Simulation summary

Q: What does DFT-r2SCAN give for RbYSe2 (R-3m, no. 166)?
A: The volume is 31 Å³/atom.

Q: What does r²SCAN+rVV10 give for RbTl2SbF6 (P1, no. 1)?
A: The volume is 20 Å³/atom.

Task: estimate the r²SCANh result for Lu2ZnHfO6 (Pna21, no. 33).
Answer: volume 12 Å³/atom

Q: What does DFT-PBE give for MnFeGe (P4/nmm, no. 129)?
A: The volume is 13 Å³/atom.

Q: What does DFT-r2SCAN give for ScCo3BeB (P6/mmm, no. 191)?
A: The volume is 11 Å³/atom.

Q: What does DFT-PBE give for V2GaSn2 (Cmce, no. 64)?
A: The volume is 18 Å³/atom.
In experiments on it, the volume is 17.69 Å³/atom (diffraction).

Task: estimate the DFT-r2SCAN result for La8PbC (P-31m, no. 162).
Answer: volume 33 Å³/atom

Task: estimate the DFT-r2SCAN result for tetragonal lanthanum oxyfluoride.
Answer: volume 16 Å³/atom
As measured, it has a volume of 16.32 Å³/atom (diffraction).